* B2 NiAl (space group Pm-3m): EAM (force field) Voigt–Reuss–Hill shear modulus 24.29 GPa, Hill-averaged Young's modulus 67.38 GPa, isotropic Poisson ratio (VRH) 0.387, polycrystalline longitudinal elastic wave velocity v$_{l}$ 4.971 km s⁻¹, polycrystalline shear wave velocity 2.133 km s⁻¹, Debye temperature from elastic constants 302.7 K; vs measured: shear modulus 71.5 GPa (B2, 298 K), Young's modulus 206 GPa (B2), Poisson's ratio 0.307
* Ni$_{2}$RhFe (space group P3m1): MACE-MPA-0 (machine-learned potential) Voigt–Reuss–Hill shear modulus 74.45 GPa, Hill-averaged Young's modulus 196.7 GPa, C$_{11}$ 298.9 GPa, C$_{12}$ 150.1 GPa, C$_{13}$ 109.8 GPa, C$_{33}$ 310.5 GPa
* Pd$_{3}$CoGe$_{2}$Si$_{2}$ (space group Pm): PET-OMat-S (machine-learned potential) Voigt–Reuss–Hill shear modulus 53.41 GPa, Hill-averaged Young's modulus 142.2 GPa
* NbTaC$_{2}$ (space group Imm2): PET-OMAD-S (machine-learned potential) Voigt–Reuss–Hill shear modulus 118.3 GPa, Hill-averaged Young's modulus 308.8 GPa, isotropic Poisson ratio (VRH) 0.305, polycrystalline longitudinal elastic wave velocity v$_{l}$ 6.212 km s⁻¹, polycrystalline shear wave velocity 3.291 km s⁻¹, Debye temperature from elastic constants 487.7 K